First-principles data

1. Cd4Se2STe [Pm]: HSE06 mean atomic volume 30 Å3/atom
2. cubic CH4 [I-43m], at 1.5 GPa: DD-r2SCANH computed min. direct gap 12.71 eV
3. trigonal Lu2O3 [P-3m1], at 8 GPa: PBEsol mean atomic volume 12 Å3/atom; vs experiment: Lu2O3 (I213) at ambient pressure: volume 13.94 Å³/atom (diffraction)
4. trigonal Ga4Al4TeSe7 [P3m1], +2% uniaxial strain along [11-20], other dimensions held: r2SCAN+D3(BJ) strain energy per atom 3.020 meV per atom, longitudinal stress in uniaxial tension (+) or compression (−) 1.865 GPa
5. tetragonal Al5As4Sb [I-4], -0.8% uniaxial strain along [001]: r2SCAN ⟨ε⊥⟩ 0.261 %
6. Sn4S5Te3 [P3m1]: PET-OMat-S (machine-learned potential) (remark: doubtful: it includes the strain energy of another functional's geometry) ΔEf -0.2 eV per atom
7. NiPt2Rh [P4/mmm]: LDA magnetic moment per atom 0.3 μB/atom
8. orthorhombic In4As3Bi [Amm2]: AM05 computed VBM–CBM gap 0.0 eV
9. Sr2RuHgO6 [C2/m]: WC near-Fermi-level density of states (DOS, window half-width ≈ 0.2 eV) 0.477 states/eV per atom, spin polarisation near the Fermi level 94.72 %, highest spin moment of any atom 1.202 Bohr magnetons
10. rhombohedral MgHg3S2Se2 [R3m]: r2SCAN mean atomic volume 22 Å3/atom
11. Sc3C2 [P-3m1], at 5 GPa: r2SCAN lowest q = 0 optical phonon frequency ν_opt (minus sign if imaginary) 139.9 cm^-1
12. cubic BaO2 [Fm-3m]: HISS+SOC (remark: doubtful: it includes the strain energy of another functional's geometry) energy difference ΔE with respect to the I4/mmm phase 1694 meV per atom
13. trigonal GaSnO3 [P-31m]: r2SCAN lowest q = 0 optical phonon frequency ν_opt (minus sign if imaginary) 113.3 cm^-1, average lattice thermal conductivity at 300 K 30.46 W m-1 K-1, lattice thermal conductivity perpendicular to the c axis at 300 K 37.12 W m-1 K-1, isotopically pure lattice thermal conductivity κ_pure at 300 K, averaged over x, y and z 31.38 W m-1 K-1
14. cubic TaNiSi [F-43m], +2% biaxial strain in the (001) plane, other dimensions held: HISS (remark: without LO-TO splitting) highest optical phonon frequency at Γ 310 cm^-1
15. tetragonal CeNi2B2C [I4/mmm]: r2SCAN lowest q = 0 optical phonon frequency ν_opt (minus sign if imaginary) 138.2 cm^-1
16. rock-salt CrC, -0.8% biaxial strain in the (110) plane: LDA near-Fermi-level density of states (DOS, window half-width ≈ 0.2 eV) 1.018 states/eV per atom, ⟨vF⟩ 3.253 10⁵ m/s, highest spin moment of any atom 0.000 Bohr magnetons